nickeline (NiAs) [P6$_3$/mmc, No. 194]
functional: PET-MAD-S 1.6 (machine-learned potential)
remark: without LO-TO splitting
highest Γ-point phonon frequency: 295 1/cm

ordered Mg$_{0.5}$Zn$_{0.5}$O [R3m, No. 160], under biaxial strain of +1.2% in the (0001) plane
functional: PBEsol+D3(BJ)
electron effective mass m*: 0.24 m0

Ga4PSb3 [Pmm2]
functional: DFT (LDA)
formation energy: -0.2 eV/atom

ordered Al$_{0.75}$In$_{0.25}$N [I4/mmm, No. 139], lattice parameters set to Sc$_3$InN$_4$ values
functional: DFT (LDA)
remark: doubtful
electron effective mass m*: 0.28 m0

RhCu [Pmma]
functional: MACE-MPA-0 (machine-learned potential)
formation energy: 0.1 eV/atom

MgCu2S2 [P-4m2]
functional: PET-OMAD-S (machine-learned potential)
formation energy: -0.6 eV/atom

Sn$_3$S$_2$Te [P-3m1, No. 164]
functional: DFT (LDA)
remark: without LO-TO splitting
highest Γ-point phonon frequency: 222 1/cm

MnFeB$_8$ [P2/m, No. 10]
functional: DFT-PBEsol
magnetization M: 0.0 Bohr magnetons per atom

ordered Hf$_{0.25}$Zr$_{0.5}$Ti$_{0.25}$N [P2/m, No. 10], under biaxial strain of +1.2% in the (001) plane
functional: DFT-PBEsol
DOS within ~0.2 eV of E$_F$: 0.378 states/eV per atom
strain energy: 4.305 meV/atom
average in-plane normal stress (+ tensile, − compressive): 5.309 GPa

NiO [P4$_2$/mmc, No. 131], under uniaxial strain of -1% in the [100] direction
functional: DFT (r2SCAN)
average volume per atom: 10 Å³ per atom
observed: unstrained NiO (Fm-3m): volume = 9.08 Å³/atom (diffraction)

HfZr$_2$S$_6$ [P-3m1, No. 164]
functional: MACE-MPA-0 (machine-learned potential)
B$_0$: 85 GPa

AsS [C2/c, No. 15]
functional: rev-vdW-DF2
remark: doubtful: it relaxed to a cell whose proportions differ from the given one's by over 8%
relative total energy (P21/c phase taken as zero): 4.79 meV/atom

Sn3Pb3Si2 [P3m1]
functional: DFT (r2SCAN)
formation energy: 0.3 eV/atom

Mn2PBr [R-3m]
functional: DFT (r2SCAN)
remark: not the ground state; doubtful: it includes the strain energy of another functional's geometry
formation energy: -0.4 eV/atom

Ge3Si [C2/m], -0.8% biaxial strain in the (100) plane
functional: GFN1-xTB (tight binding)
frequency of the lowest Γ-point optical mode (negative values denote imaginary frequencies): 63.97 1/cm

Sn5Ge3 [Cm]
functional: DFT (r2SCAN)
average nearest-neighbor distance at the 4-coordinate Ge site: 2.676 angstrom